LDA predicts that Sn<sub>2</sub>Be<sub>2</sub>PAs<sub>3</sub> (C2) (+1.5% (001) biaxial strain) has a calculated minimum vertical band gap of 0.847 eV.
HSE06 predicts that TaKAs<sub>2</sub> (I-42d) has a calculated minimum vertical band gap of 1.170 eV.
PBEsol gives LiNa<sub>3</sub>Cs<sub>2</sub>AsP (Pm) a calculated minimum vertical band gap of 0.387 eV.
PBEsol gives ordered AlAs<sub>0.8</sub>Sb<sub>0.2</sub> (I-4m2) a calculated minimum vertical band gap of 1.125 eV.
rVV10 predicts that ZrS3 (P21/m) (+2% uniaxial strain along [100]) has a calculated minimum vertical band gap of 1.218 eV. Experimentally, unstrained ZrS3 (ZrSe3 type, P21/m) has a smallest direct gap of 2.57 eV (single crystal, E perpendicular to b, optical absorption).
PBEsol0 predicts that Sc<sub>2</sub>S<sub>2</sub>Te (Immm) (+1.5% (100) biaxial strain) has a calculated minimum vertical band gap of 2.788 eV.
rev-vdW-DF2 gives Cd4ZnS4Se (R3m) (+2.4% biaxial strain in the (0001) plane) a calculated minimum vertical band gap of 0.753 eV.
LDA predicts that V<sub>2</sub>Ca<sub>2</sub>O<sub>7</sub> (P-1) (+1.5% uniaxial deformation along [010]) has a calculated minimum vertical band gap of 2.841 eV. When unstrained V2Ca2O7 (P-1) is measured, the band gap is 2.67 eV (powder, UV-visible absorption edge).
HSE12s predicts that quartz-type GeO<sub>2</sub> (+1.6% uniaxial deformation along [1-100]) has a calculated minimum vertical band gap of 5.929 eV. Experimentally, unstrained GeO2 (hexagonal, quartz type, P3121) has a band gap of 6.6 eV.
HSE06+D3 predicts that Mo<sub>2</sub>SSe<sub>2</sub>Te (Pm) (under biaxial strain of +2% in the (001) plane, other dimensions fixed) has a calculated minimum vertical band gap of 1.750 eV, a strain energy per atom of 11.03 meV/atom and a half-trace of the in-plane stress tensor (compression negative) of 4.282 GPa.
DSH predicts that Ba3CaTa2O9 (P-3m1) (+4.5% shear strain between [1-100] and [11-20]) has a calculated minimum vertical band gap of 6.263 eV.
DD-r2SCANH+SOC gives GaIn<sub>2</sub>K<sub>3</sub>O<sub>6</sub> (C2/m) a calculated minimum vertical band gap of 5.491 eV.
HSE06 gives K2AuCuSe2 (C2/m) a calculated minimum vertical band gap of 2.381 eV.
HISS gives ordered Ba$_{0.5}$Ca$_{0.5}$Ga$_2$O$_4$ (Imm2, #44) a calculated minimum vertical band gap of 5.877 eV.
AK13 gives V2MoO8 (Cmm2) (-2% uniaxial strain along [001]) a calculated minimum vertical band gap of 1.653 eV.
evGW0@r2SCAN gives HfAg<sub>3</sub>NaSe<sub>4</sub> (P-43m) a calculated minimum vertical band gap of 2.689 eV.
GW (G0W0@r2SCAN) predicts that AlGa<sub>2</sub>InSb<sub>4</sub> (P-42m) (under biaxial strain of +2% in the (001) plane, other dimensions fixed) has a calculated minimum vertical band gap of 0.513 eV.
TASK gives PdTiGe (F-43m) (+1.5% (110) biaxial strain) a calculated minimum vertical band gap of 1.503 eV.
CAM-B3LYP gives MgTe (R-3m) (-3% uniaxial deformation along [11-20], cell otherwise fixed) a calculated minimum vertical band gap of 5.715 eV. In the lab, unstrained MgTe (zincblende, F-43m) shows a band gap of 3.4 eV (direct, low temperature).
N12-SX gives Ca<sub>2</sub>MgF<sub>6</sub> (P-31m) (-3% uniaxial deformation along [0001]) a calculated minimum vertical band gap of 9.178 eV.
RS-DDH predicts that Al<sub>2</sub>Ga<sub>2</sub>P<sub>3</sub>Sb (R3m) ([0001]–[1-100] shear strain: +2.25%) has a calculated minimum vertical band gap of 0.748 eV.
HSE06 gives AgCaScF6 (P3) a calculated minimum vertical band gap of 5.765 eV, a G<sub>VRH</sub> of 37.15 GPa, a Young's modulus (Voigt–Reuss–Hill average) of 98.73 GPa, an elastic constant C<sub>11</sub> of 133.6 GPa, an elastic constant C<sub>12</sub> of 66.46 GPa and an elastic constant C<sub>13</sub> of 79.38 GPa.
HSE06 predicts that Ag<sub>2</sub>GeTe<sub>3</sub> (Cmc2<sub>1</sub>) has a calculated minimum vertical band gap of 0.707 eV.
HSE06 gives HgLiCsS<sub>2</sub> (I-4m2) a calculated minimum vertical band gap of 2.258 eV.